DFT results

BiHBr2 in P6_3/mmc; HSE06+D3 (remark: without LO-TO splitting); maximum zone-center phonon frequency (no LO-TO splitting) 776 cm^-1
Sr4Y3Sc5O16 in Pm; HSE06 hybrid DFT; calculated band gap 5.2 eV
Ca2GeO4 in Ama2; r2SCAN meta-GGA; E_f -2.7 eV/atom
Cd3In2O6 in R3m; GGA-PBEsol; bulk modulus K 126 GPa
RuRhAu2 in I-4m2; RPA@r2SCAN; E_f 0.3 eV/atom
Hf3TaNi2 in Fmm2; r2SCAN meta-GGA; bulk resistivity at room temperature 76 μΩ cm
RbKH2I4 in I222; HSE06 hybrid DFT; E_f -0.9 eV/atom
Ti3Sn in Pm-3n; WC (remark: doubtful: the average over energy may be far from the value at the Fermi level itself, and can even change the other way); electronic DOS in a window of about ±0.2 eV centered on the Fermi energy 1.702 states/eV per atom
Li5CuO4 in C2/m; GGA-PBEsol (remark: without LO-TO splitting); maximum zone-center phonon frequency (no LO-TO splitting) 636 cm^-1
beta-V2O5; rVV10; calculated smallest valence-to-conduction band gap at the same k-point 1.729 eV; vs experiment: V2O5 (Pmmn): smallest direct gap = 2.3 eV (powder, diffuse reflectance)
GaNbO4 in I-4, uniaxial strain ε = +2% along [110]; r2SCAN meta-GGA; wavenumber of the lowest-lying optical phonon at the Brillouin zone centre (negative if imaginary) 16.97 cm^-1; average ε_∞ 2.352; n_∞ (orientational average) 1.534
CaScNi2As2 in P-3m1, in the CaYNi2As2 lattice; HSE06 hybrid DFT; calculated band gap 0.0 eV
In3Al3P5Bi in Cm; HSE06 hybrid DFT; E_f -0.4 eV/atom
ScGaZnO4 in R3m, -0.75% (0001) biaxial strain; HSE06 hybrid DFT; calculated smallest valence-to-conduction band gap at the same k-point 4.197 eV
γ-TiAl in P4/mmm; DFT-LDA; atomic volume 15 Å³ per atom
ZnAs in Pbca, uniaxial strain ε = -1.6% along [010]; HSE06 hybrid DFT; calculated smallest valence-to-conduction band gap at the same k-point 1.406 eV
CaGeF6 in R-3m; SevenNet-0 (machine-learned potential); atomic volume 12 Å³ per atom
AuGaSn in F-43m; r2SCAN meta-GGA; mass density 9.633 g cm⁻³; average nearest-neighbor distance ⟨d_NN⟩ 2.784 Å; lattice constant a 6.429 Å; mean Au-site bond distance (CN = 8) 2.784 Å
NbRh2Al3 in P4/mmm, +2% biaxial strain in (001), no Poisson relaxation; HSE06 hybrid DFT; electronic DOS in a window of about ±0.2 eV centered on the Fermi energy 0.344 states/eV per atom; strain energy E_s 15.31 meV/atom; direction-averaged in-plane stress σ_ip (positive for tension) 8.206 GPa
Na3RbAg2Bi2 in Pm; LC-ωPBE; atomic volume 30 Å³ per atom
InGaAsSb in R3m; HSE06 hybrid DFT (remark: doubtful: it includes the strain energy of another functional's geometry); E_f -0.2 eV/atom
CoPd3 in P4/mmm, -1% (001) biaxial strain; GGA-PBEsol; lattice strain perpendicular to the (001) planes 1.309 %
MoRh in P2/m, on the lattice of NbRh; GGA-PBEsol; calculated band gap 0.0 eV; vs experiment: unstrained MoRh (phase not stated): band gap = 0 eV (a metal, no gap)
Co2Pt8ZnCd in I4/mmm; MVS; electronic DOS in a window of about ±0.4 eV centered on the Fermi energy 0.647 states/eV per atom; near-E_F spin polarization -47.51 %; largest single-site spin moment (m_max) 2.269 μB